| formula | symmetry | experimental value | method | cell volume per atom [Å^3/atom] |
|---|---|---|---|---|
| tetragonal Rh4NiV4 | I4/mmm, no. 139 | - | r2SCAN | 13.2 |
| orthorhombic Ru3NbP2 | Pmc21, no. 26 | - | r2SCAN | 13.6 |
| tetragonal AgCrSc2C | P4/mmm, no. 123 | - | r2SCAN | 16.4 |
| orthorhombic Zn3AuHf | Pnma, no. 62 | - | r2SCAN | 16.7 |
| CuHgZnF6 | C2/c | - | r2SCAN+U | 13.3 |
| trigonal CaLiSbCl6 | P-31c, no. 163 | - | r2SCAN+rVV10 | 24.7 |
| RbTl2PuCl6 | P21/c | - | r2SCAN+U | 33.9 |
| UTl3 | Pm-3m | volume = 25.76 Å³/atom (diffraction) | r2SCAN | 26.9 |